compound	space group	case	method	remark	result	observed
VTl2F4	I4/mmm, tetragonal	+0.8% biaxial strain in the (001) plane	HSE06	-	total magnetic moment per atom 0.4 μ_B/atom	-
Al2InGaAsSb3	Amm2, orthorhombic	on the lattice of Al2InGaPSb3	vdW-DF2	-	minimum optical phonon frequency ω_min at the Γ point (imaginary modes negative) 32.71 1/cm	-
LiO	P42/mnm	-	PBEsol	without LO-TO splitting	ω_max(Γ) 884 1/cm	LiO (P63/mmc): highest zone-centre phonon = 788 cm⁻¹ (powder, Raman)
HfSiO4	I-4m2, tetragonal	-	HSE06	doubtful: two programs disagree under PBEsol	ΔHf -3.2 eV per atom	HfSiO4 (hafnon (zircon structure), I41/amd): formation enthalpy = -2050.6 kJ/mol (298 K, drop solution calorimetry)
AlGa2NAs2	Imm2	+1.5% uniaxial strain along [100]	M08-SO	-	calculated bandgap 2.7 eV	-
MgLaZnIn2	I4mm, tetragonal	-	r2SCAN	-	V/N 24 Å³ per atom	-
K3NaMoWO8	P3m1, trigonal	+1% uniaxial strain along [11-20], other dimensions held	r2SCAN	-	minimum optical phonon frequency ω_min at the Γ point (imaginary modes negative) 13.91 1/cm	-
BaMgGe	P4/nmm, tetragonal	-	vdW-DF3-opt1	-	density of states within about 0.2 eV of the Fermi energy 0.111 states/eV per atom	-
CsScBiH	P3m1	-	r2SCAN	without LO-TO splitting	ω_max(Γ) 1363 1/cm	-
Zr4PdZn	P4/mmm	-	r2SCAN+SOC	-	ΔHf -0.4 eV per atom	-
CaRhZn	Imma, orthorhombic	-	PET-OMAD-S (machine-learned potential)	without LO-TO splitting	ω_max(Γ) 244 1/cm	-
Tl3OCl	C2/m, monoclinic	-	r2SCAN	-	calculated smallest valence-to-conduction band gap at the same k-point 0.887 eV	-
TaCuRhZn	I-4m2, tetragonal	-	PBEsol	-	bulk modulus 202 GPa	-
Li2NaInCl6	R3, rhombohedral	-1.6% biaxial strain in the (10-10) plane	evGW@r2SCAN	-	calculated bandgap 7.3 eV	-
Zn3Se2Te	Pmm2	-	r2SCAN	doubtful	average lattice thermal conductivity at 300 K 11.22 W m-1 K-1; average lattice thermal conductivity of the isotopically pure crystal at 300 K 11.65 W m-1 K-1	-
ScGe2NbO8	I-4	-	PBEsol	-	long-wavelength index of refraction (isotropic average) 2.353; optical anisotropy Δn (ne − no) -0.110	-